Computed values

crystal  symmetry  measured  theory  result
Bi4Te3Se3  R3m, #160  -  r²SCAN+rVV10  gap slope with pressure -116 meV/GPa; computed gap slope with log volume 3.36 eV; computed least direct gap slope with log volume 3.36 eV; hydrostatic bulk modulus 29.0 GPa
Pt3Sr2O8  C2/m, #12  -  DFT-r2SCAN  gap slope with pressure 9.1 meV/GPa; computed gap slope with log volume -1.11 eV; computed least direct gap slope with log volume -1.25 eV; hydrostatic bulk modulus 122 GPa
alpha-B6O  -  bulk modulus = 230 GPa (polycrystal)  DFT-r2SCAN  gap slope with pressure 11.7 meV/GPa; computed gap slope with log volume -2.74 eV; computed least direct gap slope with log volume -2.74 eV; hydrostatic bulk modulus 234 GPa
SrMnSbF  P4/nmm  -  DFT-r2SCAN  gap slope with pressure -19.4 meV/GPa; computed gap slope with log volume 0.95 eV; computed least direct gap slope with log volume 1.02 eV; log moment slope with log volume 0.25; hydrostatic bulk modulus 49.3 GPa